Compound & Space group & Case & experiment & Functional & Remark & Computed band gap E_g [eV] \\
\hline
(010) Ag₇Cu₂ surface & No. 2 & 9.6 Å thick film & - & HSE06 hybrid DFT & - & 0.00 \\
KICl₂ (potassium dichloroiodate) & No. 15 & (001) surface, 13.0 Å thick film & - & sX-LDA & - & 3.09 \\
AlNbCN & P3m1 & (11-20) surface, 8.1 Å film & - & DFT-LDA & - & 0.00 \\
NaCaClBr2 & Cmcm & (100) surface, 6.2 Å film & - & DFT (PBEsol) & - & 3.75 \\
(010) Ti₃Mo₂Pt surface & No. 65 & 13.2 Å thick film & - & r2SCAN meta-GGA & - & 0.00 \\
SrPd2GaSi & P4/nmm & (100) surface, 4.3 Å film & - & HSE06 hybrid DFT & - & 0.00 \\
(112̄0) Tl₂MnSnCl₆ surface & No. 148 & 11.1 Å thick film & - & r2SCAN meta-GGA & not the ground state & 2.43 \\
(100) BaMgGa₃ surface & No. 119 & 11.3 Å thick film & - & HISS & - & 0.00 \\
La3IrAu & Cmcm & (100) surface, 8.3 Å film & - & HSEsol & - & 0.00 \\
ordered HfS₁.₆Se₀.₄ & No. 12 & isolated sheet, 2-layer slab & bulk HfS1.6Se0.4 (alloy, P-3m1): band gap = 1.73 eV (300 K, optical absorption edge) & HISS & - & 2.16 \\
(010) SrMg₅In₂ surface & No. 71 & 13.0 Å thick film & - & HSE06 hybrid DFT & - & 0.00 \\
(110) Sr₄ZnIn surface & No. 123 & 11.2 Å thick film & - & HSE06 hybrid DFT & - & 0.00 \\
Fe2SSe & P4mm & - & - & r2SCAN+D3(BJ) & - & 0.00 \\
Be₂Hf & No. 65 & - & - & HSE06 hybrid DFT & - & 0.00 \\
(110) Mg₃VRh₄ surface & No. 123 & 4.3 Å thick film & - & PBEsol+SOC & - & 0.00 \\
(010) Ba₃NF₃ surface & No. 11 & 10.0 Å thick film & - & HISS & - & 1.81 \\